1. ordered Sn0.25Ge0.75 [P3m1]: GGA-PBEsol (remark: without LO-TO splitting) highest phonon wavenumber at q = 0 (without LO–TO splitting) 271 1/cm
2. Ta2ZrC3 [C2/m]: GGA-PBEsol N(E) within ~0.4 eV of EF 0.294 states/eV per atom
3. Ge2As2Te5 [P-3m1], (0001) plane strained biaxially by +2.4%, remaining dimensions unchanged: rVV10 (remark: without LO-TO splitting) highest phonon wavenumber at q = 0 (without LO–TO splitting) 166 1/cm
4. PdPtBr8 [Imm2]: GGA-PBE N(E) within ~0.2 eV of EF 0.884 states/eV per atom
5. ordered W0.75Mo0.25STe [Pm], +1% [010] uniaxial strain: r²SCAN+D3(BJ) unit cell dimension a 5.898 angstrom, unit-cell parameter b 3.372 angstrom, c 13.48 angstrom, density ρ 7.969 g/cm^3, average nearest-neighbour interatomic distance 2.548 angstrom, shortest Te nearest-neighbour distance 2.699 angstrom
6. ordered Ge0.25Si0.75O2 [Immm], +4.5% shear deformation between [010] and [001]: GGA-PBE conduction-band effective mass 0.39 m₀
7. VCuLa2O6 [P4/mmm]: MS2 magnetization M 0.15 μB per atom
8. TiCs2BrI5 [I4mm]: PET-OMAD-S (machine-learned potential) lowest optical phonon frequency at Γ (imaginary shown as negative) 17.87 1/cm
9. MoTe2, atomically thin sheet, biaxially strained in plane by +1.5%: GGA-PBE conduction band minimum below the vacuum level 3.98 eV
10. α-Ga2O3: HSE06@PBE calculated VBM–CBM gap 4.40 eV; vs measured: band gap 5.1 eV (α, corundum)
11. PAsO4 [Pnma], -1.6% biaxial strain in the (001) plane: rev-vdW-DF2 hole effective mass (harmonic mean over directions) 2.513 m₀
12. zinc-blende AlAs [F-43m]: LDA (VWN) calculated VBM–CBM gap 1.37 eV; vs measured: band gap 2.16 eV (approximate)
13. NbSTe, atomically thin sheet: GGA-PBEsol (remark: doubtful) average nearest-neighbour interatomic distance 2.561 angstrom, height difference Δz between the highest and lowest atoms 3.349 angstrom, unit cell dimension a 3.470 angstrom, average nearest-neighbor distance at the 3-coordinate Nb site 2.445 angstrom
14. Li2TiO3 [Immm]: GGA-PBEsol cell volume per atom 8.5 Å³ per atom; vs measured: Li2TiO3 (C2/c): volume 8.86 Å³/atom (diffraction)
15. Na3SbSe3 [P213]: DFT-LDA (remark: doubtful: it includes the strain energy of another functional's geometry) enthalpy of formation -0.80 eV per atom
16. Pb3CdSeTe3 [Pmmm], -1.2% uniaxial strain along [010]: GGA-PBEsol cell volume per atom 30.2 Å³ per atom
17. NbFeBa2O6 [P4/mmm], biaxially strained by -3% in the (110) plane: AM05 (remark: not the ground state) N(E) within ~0.2 eV of EF 0.269 states/eV per atom, spin polarization near the Fermi level -34.73 %, largest on-site spin moment 3.068 Bohr magnetons, total energy per atom referenced to zero strain 20.14 meV/atom, ⟨σ∥⟩ (tension positive) -8.410 GPa
18. ordered BaZr0.5Ti0.5O3 [Pmm2]: GGA-PBEsol cell volume per atom 13.7 Å³ per atom
19. ordered Ta0.25Nb0.75Co2 [P3m1], FM ordering: DFT-LDA (remark: doubtful) magnetization M 0.00 μB per atom
20. SnHfS4 [Pc]: SevenNet-l3i5 (machine-learned potential) bulk modulus 57 GPa
21. IrSn4 [Ccce], -0.75% biaxial strain in the (001) plane: GGA-PBEsol ⟨σ∥⟩ (tension positive) -1.233 GPa
22. HgPbSe2, atomically thin sheet, biaxially strained in plane by -1.5%: GGA-PBEsol conduction band minimum below the vacuum level 5.02 eV
23. Al2Zr2HfN5 [R-3m]: PET-MAD-S 1.6 (machine-learned potential) elastic stiffness coefficient c44 137.8 GPa, VRH Poisson's ratio 0.244, polycrystalline P-wave velocity 7.276 km/s, aggregate shear-wave velocity VS 4.233 km/s, Debye temperature (elastic) 636.5 K
24. K2AuYCl6 [Fm-3m], on the lattice of K2AuSbCl6: GGA-PBEsol hole effective mass (harmonic mean over directions) 0.735 m₀
25. ordered CoNiGe0.5Si1.5 [Pm]: GGA-PBEsol N(E) within ~0.2 eV of EF 0.335 states/eV per atom
26. Nb4HfN5 [I4/mmm], +1.5% [001] uniaxial strain: DFT-LDA N(E) within ~0.2 eV of EF 0.366 states/eV per atom
27. CuNi [P-6m2]: DFT-LDA cell volume per atom 10.4 Å³ per atom
28. NbScO4 [P-4m2], 9 GPa: PET-OMat-S (machine-learned potential) lowest optical phonon frequency at Γ (imaginary shown as negative) -116.8 1/cm
29. Sn5ZnO6 [Pm], 2.5 GPa: r²SCAN+D3(BJ) density ρ 6.886 g/cm^3, average nearest-neighbour interatomic distance 2.082 angstrom, average nearest-neighbor distance at the 3-coordinate Zn site 1.986 angstrom
30. dolomite-type CaB2SnO6, 12 GPa: HSE06@PBE calculated smallest direct gap 6.778 eV
31. GdCuSb [P63/mmc]: GGA-PBE largest on-site spin moment 6.867 Bohr magnetons
32. Bi2Au3K3 [P-6m2]: r2SCAN meta-GGA cell volume per atom 30.0 Å³ per atom